First-principles data

| formula | space group | system | functional | result | experiment |
|---|---|---|---|---|---|
| monoclinic AuCuIn2O4 | C2/m | uniaxially strained by -1.6% along [100] | PBEsol | lattice parameter along the a axis 11.89 Å; b 3.336 Å; unit-cell parameter c 5.742 Å; D_calc 8.145 g/cm3; ⟨dNN⟩ 1.983 Å; shortest In–neighbor distance in the first coordination shell 2.173 Å | - |
| orthorhombic GeSi3 | Fmm2 | (100) biaxial strain, ε = +1% | PBE | lattice parameter along the a axis 3.897 Å; b 9.628 Å; unit-cell parameter c 9.744 Å; D_calc 2.850 g/cm3; ⟨dNN⟩ 2.393 Å; shortest Ge–neighbor distance in the first coordination shell 2.418 Å | - |
| cubic indium(II) telluride | Fm-3m | at 1 GPa | PBEsol | lattice parameter along the a axis 6.121 Å; D_calc 7.022 g/cm3; ⟨dNN⟩ 3.060 Å; shortest In–neighbor distance in the first coordination shell 3.060 Å; maximum first-shell In–neighbour separation r_max 3.060 Å; relative volume variation -1.945 % | InTe (Fm-3m) at ambient pressure: a = 6.154 Å; InTe (I4/mcm) at ambient pressure: density = 6.29 g/cm³ (298 K) |
| CuAu-I-type IrMn | - | - | PBE | lattice parameter along the a axis 2.709 Å; unit-cell parameter c 3.610 Å; D_calc 15.48 g/cm3; ⟨dNN⟩ 2.632 Å; shortest Mn–neighbor distance in the first coordination shell 2.632 Å; maximum first-shell Mn–neighbour separation r_max 2.709 Å | a = 2.726, c = 3.643 Å (diffraction) |
| AlSc4N5 | I4/m | -0.75% uniaxial strain along [001] | PBEsol | lattice parameter along the a axis 6.959 Å; unit-cell parameter c 4.396 Å; D_calc 4.320 g/cm3; ⟨dNN⟩ 2.159 Å; shortest Sc–neighbor distance in the first coordination shell 2.185 Å; maximum first-shell Sc–neighbour separation r_max 2.267 Å | - |
| NiCu2Zn | P4/mmm | -1.6% biaxial strain in the (001) plane | PBEsol | lattice parameter along the a axis 3.484 Å; unit-cell parameter c 3.714 Å; D_calc 9.248 g/cm3; ⟨dNN⟩ 2.464 Å; shortest Ni–neighbor distance in the first coordination shell 2.464 Å; maximum first-shell Ni–neighbour separation r_max 2.546 Å | unstrained NiCu2Zn (P4/mmm): a = 3.635, c = 3.635 Å |
| triclinic SbTiNbO6 | P-1 | (001) biaxial strain, ε = -0.5% | r²SCAN | lattice parameter along the a axis 4.824 Å; b 5.484 Å; unit-cell parameter c 8.662 Å; D_calc 5.413 g/cm3; ⟨dNN⟩ 1.903 Å; shortest Ti–neighbor distance in the first coordination shell 1.794 Å | - |
| orthorhombic SnSi3C4 | Amm2 | uniaxially strained by +4.5% along [001] | PBE | lattice parameter along the a axis 3.185 Å; b 6.385 Å; unit-cell parameter c 9.543 Å; D_calc 4.295 g/cm3; ⟨dNN⟩ 1.939 Å; shortest Si–neighbor distance in the first coordination shell 1.864 Å | - |
| orthorhombic TaWMo2S8 | Imm2 | (010) biaxial strain, ε = +2.4% | r2SCAN+D3(BJ) | lattice parameter along the a axis 3.287 Å; b 24.32 Å; unit-cell parameter c 5.700 Å; D_calc 5.927 g/cm3; ⟨dNN⟩ 2.428 Å; shortest Ta–neighbor distance in the first coordination shell 2.449 Å | - |
| orthorhombic Sc3TaO7 | C2221 | (010) biaxial strain, ε = +0.8% | PBEsol | lattice parameter along the a axis 7.262 Å; b 9.947 Å; unit-cell parameter c 7.121 Å; D_calc 5.524 g/cm3; ⟨dNN⟩ 2.018 Å; shortest Sc–neighbor distance in the first coordination shell 2.053 Å | - |
| monoclinic ZrTi7N8 | C2/m | (001) biaxial strain, ε = +1% | PBEsol | lattice parameter along the a axis 10.53 Å; b 6.089 Å; unit-cell parameter c 5.175 Å; D_calc 5.725 g/cm3; ⟨dNN⟩ 2.098 Å; shortest Zr–neighbor distance in the first coordination shell 2.193 Å | - |
| monoclinic W4FeNiB4 | C2/m | - | PBEsol | lattice parameter along the a axis 8.401 Å; b 3.165 Å; unit-cell parameter c 8.392 Å; D_calc 14.60 g/cm3; ⟨dNN⟩ 2.089 Å; conventional unit cell angle β 114.4 degrees | - |
| MgCdZn2O4 | P3m1 | +1.5% biaxial strain in the (0001) plane | r²SCAN | lattice parameter along the a axis 3.363 Å; unit-cell parameter c 21.40 Å; D_calc 5.252 g/cm3; ⟨dNN⟩ 2.008 Å; shortest Cd–neighbor distance in the first coordination shell 2.148 Å; maximum first-shell Cd–neighbour separation r_max 2.237 Å | - |
| tetragonal WMo5 | P4/mmm | - | PBEsol | lattice parameter along the a axis 3.135 Å; unit-cell parameter c 9.408 Å; D_calc 11.92 g/cm3; ⟨dNN⟩ 2.714 Å; shortest Mo–neighbor distance in the first coordination shell 2.712 Å; maximum first-shell Mo–neighbour separation r_max 2.718 Å | - |
| BiSbSeTe2 | - | 2D slab | PBEsol | lattice parameter along the a axis 4.210 Å; ⟨dNN⟩ 2.996 Å; thickness t measured between outermost atomic centres 7.116 Å; shortest Te–neighbor distance in the first coordination shell 2.973 Å; maximum first-shell Te–neighbour separation r_max 3.020 Å | - |
| tetragonal Fe2CoNi | P4/mmm | - | PBEsol | lattice parameter along the a axis 2.875 Å; D_calc 8.672 g/cm3; ⟨dNN⟩ 2.427 Å | - |
| trigonal InGa5As5Sb | P3m1 | (0001) biaxial strain, ε = -2.4% | r²SCAN | lattice parameter along the a axis 4.004 Å; unit-cell parameter c 20.57 Å; D_calc 5.582 g/cm3; ⟨dNN⟩ 2.467 Å; shortest In–neighbor distance in the first coordination shell 2.550 Å; maximum first-shell In–neighbour separation r_max 2.638 Å | - |
| rhombohedral CdZnTe2 | R3m | (0001) biaxial strain, ε = -0.75% | LDA | lattice parameter along the a axis 4.344 Å; unit-cell parameter c 21.71 Å; D_calc 6.080 g/cm3; ⟨dNN⟩ 2.638 Å; shortest Cd–neighbor distance in the first coordination shell 2.732 Å; maximum first-shell Cd–neighbour separation r_max 2.759 Å | - |
| orthorhombic SnTiO2Se | Pmm2 | at 10 GPa | PBEsol | lattice parameter along the a axis 3.859 Å; b 4.837 Å; unit-cell parameter c 3.916 Å; D_calc 6.305 g/cm3; ⟨dNN⟩ 2.150 Å; shortest Se–neighbor distance in the first coordination shell 2.488 Å | - |
| monoclinic Ti4TaGa4Al | C2/m | - | PBE | lattice parameter along the a axis 8.985 Å; b 3.989 Å; unit-cell parameter c 8.947 Å; D_calc 7.026 g/cm3; ⟨dNN⟩ 2.801 Å; conventional unit cell angle β 90.31 degrees | - |
| rhombohedral MnSnSe3 | R3 | spin-unpolarized | PBE | lattice parameter along the a axis 6.814 Å; unit-cell parameter c 16.81 Å; D_calc 6.052 g/cm3; ⟨dNN⟩ 2.510 Å | - |
| monoclinic SnSi2C3 | Cm | (001) biaxial strain, ε = -0.75% | PBE | lattice parameter along the a axis 16.86 Å; b 3.236 Å; unit-cell parameter c 5.683 Å; D_calc 4.788 g/cm3; ⟨dNN⟩ 1.927 Å; shortest Sn–neighbor distance in the first coordination shell 2.086 Å | - |
| trigonal Mg2Cd2HgSe5 | P3m1 | (11-20) biaxial strain, ε = +3% | PBE | lattice parameter along the a axis 4.419 Å; unit-cell parameter c 36.29 Å; D_calc 4.846 g/cm3; ⟨dNN⟩ 2.671 Å; shortest Se–neighbor distance in the first coordination shell 2.634 Å; maximum first-shell Se–neighbour separation r_max 2.751 Å | - |
| alpha-quartz silicon(IV) oxide | P3121 | uniaxially strained by -2% along [0001] | PBEsol | lattice parameter along the a axis 4.972 Å; unit-cell parameter c 5.344 Å; D_calc 2.616 g/cm3; ⟨dNN⟩ 1.620 Å; shortest Si–neighbor distance in the first coordination shell 1.620 Å; maximum first-shell Si–neighbour separation r_max 1.624 Å | unstrained SiO2 (P3221): a = 4.916, c = 5.408 Å (single crystal, 295 K, single-crystal X-ray diffraction); unstrained SiO2 (β-quartz (low-temperature form, trigonal), P3121): density = 2.65 g/cm³ (293 K) |
| GeCrTe3 | - | sheet | PBEsol | lattice parameter along the a axis 6.788 Å; ⟨dNN⟩ 2.584 Å; thickness t measured between outermost atomic centres 3.401 Å; shortest Cr–neighbor distance in the first coordination shell 2.728 Å; maximum first-shell Cr–neighbour separation r_max 2.728 Å | - |
| half-Heusler LuNiSb | F-43m | +3.6% biaxial strain in the (111) plane | PBEsol | lattice parameter along the a axis 6.287 Å; D_calc 9.523 g/cm3; ⟨dNN⟩ 2.631 Å; shortest Ni–neighbor distance in the first coordination shell 2.619 Å; maximum first-shell Ni–neighbour separation r_max 2.756 Å; ε⊥ (normal to the (111) plane) -2.321 % | unstrained LuNiSb (F-43m): a = 6.226 Å (295 K, powder X-ray diffraction) |
| Sr2HfSnO6 | I4/m | +3% biaxial strain in the (001) plane | PBEsol | lattice parameter along the a axis 5.869 Å; unit-cell parameter c 8.088 Å; D_calc 6.776 g/cm3; ⟨dNN⟩ 2.177 Å; shortest Hf–neighbor distance in the first coordination shell 2.026 Å; maximum first-shell Hf–neighbour separation r_max 2.100 Å | - |
| MgZnNI | R3m | at 4 GPa | PBE | lattice parameter along the a axis 3.472 Å; unit-cell parameter c 19.01 Å; D_calc 5.788 g/cm3; ⟨dNN⟩ 2.386 Å; shortest Zn–neighbor distance in the first coordination shell 2.174 Å; maximum first-shell Zn–neighbour separation r_max 2.174 Å | - |
| rhombohedral Ag2TaNbO6 | R3 | - | PBEsol | lattice parameter along the a axis 5.479 Å; unit-cell parameter c 13.82 Å; D_calc 8.118 g/cm3; ⟨dNN⟩ 2.023 Å; shortest Nb–neighbor distance in the first coordination shell 1.936 Å; maximum first-shell Nb–neighbour separation r_max 2.054 Å | - |
| NiZn2MoO6 | R3 | - | PBE+U | lattice parameter along the a axis 5.211 Å; unit-cell parameter c 13.93 Å | - |
| SrTi2ZrO6 | P4/mmm | at 16 GPa | PBE | lattice parameter along the a axis 3.805 Å; unit-cell parameter c 7.556 Å; D_calc 5.625 g/cm3; ⟨dNN⟩ 2.037 Å; shortest Sr–neighbor distance in the first coordination shell 2.691 Å; maximum first-shell Sr–neighbour separation r_max 2.815 Å | - |
| trigonal GaAlCO | P3m1 | at 5 GPa | PBEsol | lattice parameter along the a axis 3.262 Å; unit-cell parameter c 5.027 Å; D_calc 4.469 g/cm3; ⟨dNN⟩ 1.898 Å; shortest Al–neighbor distance in the first coordination shell 1.912 Å; maximum first-shell Al–neighbour separation r_max 1.937 Å | - |